Simulation summary

Crystal & Symmetry & Case & experimental value & Functional & Remark & Result \\
\hline
Tl$_2$ClI & Amm2, orthorhombic & - & - & HSE06@PBE & - & calculated min. direct gap 2.086 eV \\
Ga5P4As & I-4 & Sb substituting for As, 1 in 4 & - & PBE+D3 & doubtful: it includes the strain energy of another functional's geometry & substitutional energy 0.64 eV \\
Sb$_2$Te$_3$ (antimony telluride) & R$\bar{3}$m, rhombohedral & ultrathin sheet, 2-layer & bulk Sb2Te3 (tetradymite, R-3m): band gap 0.3 eV (298 K) & HSE06 & - & calculated E$_{gap}$ 0.59 eV \\
Pt$_3$NiGeSi$_3$ & Pm, monoclinic & point defect Si$_{Ge}^{×}$, calculated in a cell of 32 atoms & - & GGA-PBE & - & avg. 1NN radial relaxation around the defect (+ outward, − inward) -0.066 Å; maximum displacement of a host atom from its unrelaxed position 0.090 Å \\
Ir$_2$Pd$_3$ (001) & Immm, orthorhombic & t$_{film}$ = 20.3 Å & - & GGA-PBEsol & - & mean NN distance 2.668 Å; separation of the film's two opposite outermost atomic planes 18.82 Å; minimum atomic pair distance r$_{min}$ 2.631 Å \\
Mo$_3$B$_2$ (100) & P4/mbm, tetragonal & t$_{film}$ = 9.0 Å & - & GGA-PBE & - & DOS within ~0.2 eV of E$_F$ 0.483 states/eV per atom \\
CaCl$_2$ (calcium chloride) & R$\bar{3}$m, rhombohedral & point defect S$_{Cl}$, sublattice concentration 1/32 & - & r2SCAN+rVV10 & doubtful: it includes the strain energy of another functional's geometry & substitutional energy 3.59 eV \\
Zr$_4$CN$_3$ & Pm$\bar{3}$m, cubic & - & - & GGA-PBE & doubtful & DOS within ~0.4 eV of E$_F$ 0.298 states/eV per atom \\
La$_8$O$_4$Se$_7$S & P1, triclinic & - & - & PBEsol+D3(BJ) & doubtful: it includes the strain energy of another functional's geometry & formation energy from the elements -2.63 eV per atom \\
In$_2$Ga$_2$AlP$_5$ (11$\bar{2}$0) & R3m, rhombohedral & t$_{film}$ = 6.0 Å & - & r²SCAN & - & electron affinity (EA) 4.76 eV \\
Sb$_4$Se$_3$Te$_3$ & Pm, monoclinic & point defect Pb$_{Sb}$ (site 5 of 8), sublattice concentration 1/16 & - & PBE+D3(BJ) & - & lattice parameter a 11.60 Å; length of lattice vector b 4.108 Å; c-axis lattice parameter 12.28 Å; average nearest-neighbor distance at the 6-coordinate dopant site 3.122 Å; relative change in volume per atom -0.015 % \\
SnGe$_2$SiO$_8$ & Cmm2, orthorhombic & point defect V$_{Ge}^{×}$ (site 1 of 2), calculated in a cell of 24 atoms & - & GGA-PBE & doubtful: the moment doesn't fit the electron count, so bands are partly filled on this k-mesh & total spin magnetic moment of the cell 2.217 μB; maximum site-projected spin moment 0.570 μB \\
GaSb (gallium antimonide) & - & (110) surface, t$_{film}$ = 4.3 Å & - & GGA-PBE & doubtful: it includes the strain energy of another functional's geometry & E$_{surf}$ 0.34 J m-2 \\
WMoS$_4$ & Pmma, orthorhombic & - & - & PET-OMat-S+D3(BJ) (machine-learned potential) & - & formation energy from the elements -0.98 eV per atom \\
TiSiO4 & P2/c & - & - & SevenNet-0 (machine-learned potential) & - & formation energy from the elements -2.80 eV per atom \\
BPC2 & P2221 & (110) surface, 14.3 Å film & - & HSE06@PBE & - & calculated E$_{gap}$ 0.91 eV \\
Cd2P3I & C2/c & - & - & GGA-PBE & doubtful: differences from other cells or methods may come from unequal k-meshes, smearings or other settings & static k value 19.8 \\
GaSe (gallium selenide) & P$\bar{6}$m2, hexagonal & ultrathin sheet, 4-layer & - & PET-OMat-S+D3(BJ) (machine-learned potential) & - & energy of cleavage 0.30 J m-2 \\
C40 vanadium disilicide (0001) & - & t$_{film}$ = 10.6 Å & VSi2 (P6222): work function 3.2 eV (298 K) & LDA & doubtful & work function φ 4.38 eV \\
ZrSSe & P3m1, trigonal & ultrathin sheet, 5-layer & ZrSSe (P-3m1): band gap 1.46 eV (single crystal, n-type, approximate) & PBE+D3(BJ) & - & calculated E$_{gap}$ 0.43 eV \\
TaW$_2$Si$_6$ & C2/m, monoclinic & point defect V$_{Si}^{×}$ (next to 5 Si, 3 Ta and 2 W), calculated in a cell of 27 atoms & - & r²SCAN & - & avg. 1NN radial relaxation around the defect (+ outward, − inward) 0.015 Å; maximum displacement of a host atom from its unrelaxed position 0.087 Å \\
ZrMoS$_4$ & P$\bar{6}$m2, hexagonal & point defect P$_{S}$ (next to 3 Mo), sublattice concentration 1/16 & - & LDA & doubtful: it includes the strain energy of another functional's geometry & substitutional energy 1.56 eV \\
NbW$_2$ (001) & I4/mmm, tetragonal & t$_{film}$ = 14.5 Å & - & GGA-PBE & - & work function φ 4.10 eV \\
Pb$_3$S$_2$Se & P$\bar{1}$, triclinic & point defect Se$_{Pb}^{×}$ (next to 5 S and 1 Se), calculated in a cell of 36 atoms & - & HSE06 & doubtful & calculated energy gap between occupied and unoccupied states 0.029 eV; total spin magnetic moment of the cell 2 μB; maximum site-projected spin moment 0.545 μB \\
Pt2Mo-type VNi$_2$ (010) & Immm, orthorhombic & t$_{film}$ = 8.9 Å & - & LDA & - & E$_{surf}$ 3.80 J m-2 \\
SnGe$_4$ (100) & C2/m, monoclinic & 12.1 Å layer with hydrogen surface passivation & - & GGA-PBE & - & IP 4.45 eV \\
Al$_4$AsSb$_3$ & R3m, rhombohedral & - & - & r²SCAN & - & lattice parameter a 4.282 Å; c-axis lattice parameter 41.98 Å; mass per unit volume 4.096 g/cm³; mean NN distance 2.591 Å; minimum atomic pair distance r$_{min}$ 2.469 Å \\
Ga$_{10}$AlInP$_{10}$As$_2$ & P1, triclinic & point defect As$_{i}^{×}$, calculated in a cell of 24 atoms & - & GGA-PBE & doubtful & total spin magnetic moment of the cell 0.283 μB; maximum site-projected spin moment 0.107 μB \\
HfZrTi$_2$Si$_8$ & Amm2, orthorhombic & - & - & r²SCAN & - & DOS within ~0.4 eV of E$_F$ 0.247 states/eV per atom \\
GeSi2C2Sn & I-4m2 & (100) surface, 5.3 Å film & - & GGA-PBE & - & mean NN distance 2.033 Å; separation of the film's two opposite outermost atomic planes 4.637 Å; minimum atomic pair distance r$_{min}$ 1.840 Å \\
C & Fmmm & sheet, 1 layer & C (graphene, P63/mmc): work function 4.5 eV (monolayer, UPS) & HSE06 & doubtful & work function φ 4.30 eV \\
NaSrAs & P-62m & Se substituting for As (next to 6 Na and 3 Sr), 1 in 9 & - & rev-vdW-DF2 & doubtful & total spin magnetic moment of the cell 0.404 μB; maximum site-projected spin moment 0.012 μB \\